Q: What does GGA-PBE give for the (001) facet of cobalt (space group Fd-3m) (6.0 Å film)?
A: The spin polarization near the Fermi level is -72.35 % and the maximum spin magnetic moment on a single atom is 1.896 Bohr magnetons.

Q: What does DFT-LDA give for the (100) facet of MnPBr (space group Pca2₁) (5.8 Å film) (remark: not the ground state)?
A: The magnetic moment per atom is 0.9 Bohr magnetons per atom.

Q: What does DFT-LDA give for ordered MoS₁.₂₅Se₀.₇₅ (space group P3m1)?
A: The computed maximum bandgap in the neighbourhood of the Fermi energy is 0.473 eV and the computed ε(lowest unoccupied) − ε(highest occupied) is 0.473 eV.

Task: estimate the PET-OMat-S (machine-learned potential) result for a neutral Te-on-Cd antisite (next to 2 Se and 2 Te) in Cd3SeTe2 (space group C2) (24-atom cell, from the pure elements).
Answer: formation energy 1.8 eV

Task: estimate the HSE03 result for a freestanding sheet of Sb₂SSeTe (space group R3m) (1 layer).
Answer: computed electronic band gap 1.2 eV

Q: What does HSE give for the (11-20) facet of In₃PAs₂ (space group P3m1) (8.6 Å film)?
A: The computed electronic band gap is 1.6 eV.
Experimentally, bulk In3PAs2 (alloy, F-43m) has a band gap of 0.7 eV (0 K, transmission edge and photoluminescence).

Q: What does GGA-PBE give for GaScO3 (space group Cm)?
A: The a is 12.83 Å, the cell parameter along the b axis is 3.200 Å and the c lattice constant is 6.089 Å.

Q: What does GGA-PBE give for BaSrTi2O6 (space group R3m)?
A: The computed maximum bandgap in the neighbourhood of the Fermi energy is 2.104 eV and the computed ε(lowest unoccupied) − ε(highest occupied) is 2.104 eV.
When Ba0.5Sr0.5TiO3 (alloy, Pm-3m) is measured, the optical gap is 3.2 eV (film, spin-coated at 8000 rpm on Si(100), annealed 850 C, reflectance Tauc plot).

Q: What does MACE-MPA-0 (machine-learned potential) give for LuY (space group R-3m)?
A: The E_form is 0.0 eV per atom.

Task: estimate the GGA-PBEsol result for a neutral vacant Ti site in TiNiSi₂ (space group Pmmn) (32-atom cell, from the pure elements).
Answer: formation energy 1.8 eV

Task: estimate the GGA-PBEsol result for Se replacing P (site 3 of 6) in ordered Ga₀.₅Al₀.₅P (space group P3m1) (4.17% Se).
Answer: a 3.863 Å, c lattice constant 18.98 Å, ⟨d_NN⟩ (dopant site, 4-fold coordination) 2.514 Å and volumetric strain based on volume per atom 0.800 %

Task: estimate the DFT-LDA result for NbSi₅C₃Ge₃ (space group P3m1).
Answer: DOS within ~0.4 eV of E_F 0.292 states/eV per atom